First-principles data

According to DFT-HSE06, Al3BN4 in No. 6 has a calculated E_gap of 5.51 eV.
At the rSCAN level, Sc2O2Te in I4/mmm (+2% uniaxial strain along [001], other dimensions held) shows a calculated E_gap of 0.30 eV.
At the RPBE level, SnSi2CGe2 in No. 156 (P = 15 GPa) shows a calculated E_gap of 0.00 eV.
According to HSE06+D3(BJ), cubic CsPbBr3 in No. 221 has a calculated E_gap of 2.09 eV.
At the DFT-PBEsol level, SnBi5 in P-62m shows a calculated E_gap of 0.00 eV.
At the DFT-PBEsol level, zinc-blende GaN in F-43m (at 4 GPa) shows a calculated E_gap of 1.86 eV. Measurements on GaN (β, F-43m) at ambient pressure find a band gap of 3.23 eV (300 K, direct).
According to GW (G0W0@PBE), W4S3Se5 in No. 6 ([010], [001] shear strain component = +3.6%) has a calculated E_gap of 1.13 eV.
According to DFT (LDA), TiVN2 in No. 25 has a calculated E_gap of 0.00 eV.
At the DFT-PBE level, Zr5CuPb3 in No. 193 ((10-10) in-plane biaxial strain of +1%) shows a calculated E_gap of 0.00 eV.
According to DFT-HSE06, InAl2As3 in No. 156 (at the lattice parameters of InAl2Sb3) has a calculated E_gap of 0.19 eV.
According to DFT-PBE, MoTe4Br in No. 2 has a calculated E_gap of 0.88 eV.
At the DFT-PBE level, La3Si2 in No. 127 (ε_biax = -1.5% in the (110) plane, all other strains zero) shows a calculated E_gap of 0.00 eV.
According to DFT-PBEsol, Fe7Co4Ni3 in No. 6 ([001], [010] shear strain component = +0.75%) has a calculated E_gap of 0.00 eV.
According to DFT-PBE, IrAgCu2 in No. 10 (at the lattice parameters of NiAgCu2) has a calculated E_gap of 0.00 eV.
According to PBE+SOC, L12 PdAu3 in Pm-3m (-1.5% uniaxial strain along [001]) has a calculated E_gap of 0.00 eV.
According to DFT-PBE, CoAuAg2 in Pmm2 (spins ferromagnetic) has a calculated E_gap of 0.00 eV.
According to DFT-PBEsol, Y2SnSiO7 in Cm has a calculated E_gap of 3.70 eV.
According to PW91, BiIn3O6 in No. 146 has a calculated E_gap of 1.72 eV.
At the GW (G0W0@PBEsol) level, ideal β-cristobalite GeO2 shows a calculated E_gap of 6.09 eV. As measured, GeO2 (rutile, P42/mnm) has a band gap of 4.6 eV (single crystal, spectroscopic ellipsometry).
According to HSE06@PBE, Tl2BiAsSnS6 in P3 has a calculated E_gap of 1.55 eV.
According to DFT-PBE, PdAgAl4 in P4/mmm has a calculated E_gap of 0.00 eV.
At the HSE06@PBE level, an isolated sheet of Ga2TeSe (+2% uniaxial strain along the shortest lattice vector) shows a calculated E_gap of 1.74 eV.
According to DFT-r2SCAN, SnGeC12 in R3m has a calculated E_gap of 0.00 eV.
According to DFT-PBE, YGaAs2 in No. 156 (P = 4 GPa) has a calculated E_gap of 0.43 eV.
At the PBE+D3 level, In2SeS in No. 31 ((001) in-plane biaxial strain of +1.6%) shows a calculated E_gap of 1.39 eV.
According to AM05, GeSnSTe in No. 123 (P = 4 GPa) has a calculated E_gap of 0.00 eV.
At the DFT-PBE level, Cd3ZnS2Se2 in No. 6 ((001) in-plane biaxial strain of +2.4%) shows a calculated E_gap of 0.78 eV.
At the HSEsol level, Cd2SeTe in No. 160 ((0001) in-plane biaxial strain of +3%) shows a calculated E_gap of 1.02 eV.
According to DFT-HSE06, SnPbSi3Ge5 in No. 1 has a calculated E_gap of 0.78 eV.
According to DFT-PBE, LaYHf2O7 in No. 74 ((100) in-plane biaxial strain of +1%) has a calculated E_gap of 3.78 eV.
According to HSE06@PBE, In3GaSe2S2 in P3m1 (-1.5% biaxial strain in the (0001) plane) has a calculated E_gap of 1.55 eV.
According to DFT-HSE06, Si4Ge3Sn in No. 6 ((001) in-plane biaxial strain of +1%) (remark: doubtful: the step to a band edge, which was taken from another method's bands, may not hold here) has a calculated E_gap of 0.71 eV.